PBEsol predicts that BaCaZn2Sn2 [No. 164] has a volume of 26.3 Å3/atom.
PBEsol predicts that Ti2FeIr2PdAl2 [P-4m2] has a volume of 13.7 Å3/atom.
TM predicts that Al5As3Sb2 [No. 44] (+2% biaxial strain in the (001) plane) has a volume of 25.4 Å3/atom.
r²SCAN+rVV10 predicts that Ni6In5Sn [R32] has a volume of 17.0 Å3/atom.
Experiment gives unstrained VPd2 (Immm) a volume of 14.18 Å³/atom (diffraction). HSE12s gives VPd2 [Immm] (-0.8% uniaxial strain along [001]) a volume of 13.9 Å3/atom.
r2SCAN predicts that LiRh2Si [No. 71] has a volume of 11.8 Å3/atom.
Experiment gives SrO (Fm-3m) a volume of 14.99 Å³/atom (diffraction). PET-MAD-S 1.6 (machine-learned potential) predicts that NaCl-type strontium oxide has a volume of 17.2 Å3/atom.
PBEsol gives Ni2CuAl [No. 123] a volume of 11.1 Å3/atom.
HSE06 gives RbNa2Sc3Se6 [No. 8] a volume of 25.2 Å3/atom.
MACE-MPA-0+D3(BJ) (machine-learned potential) predicts that Mg5S4Te [No. 160] has a volume of 24.3 Å3/atom.
PBEsol gives Cu2Ga2Se3S [No. 5] a volume of 20.6 Å3/atom.
r²SCAN+D4 predicts that AgGaSe2O8 [No. 12] has a volume of 13.0 Å3/atom.
r2SCAN predicts that SnTl2Se2O8 [R-3m] has a volume of 16.3 Å3/atom.
PBEsol gives LaAg3Ga [No. 8] a volume of 20.6 Å3/atom.
r2SCAN predicts that Sc2Te2Se [No. 9] has a volume of 28.4 Å3/atom.
Measurements on unstrained Sn (Fd-3m) find a volume of 34.19 Å³/atom (diffraction). TM gives α-Sn [Fd-3m] (+1.2% biaxial strain in the (001) plane) a volume of 34.8 Å3/atom.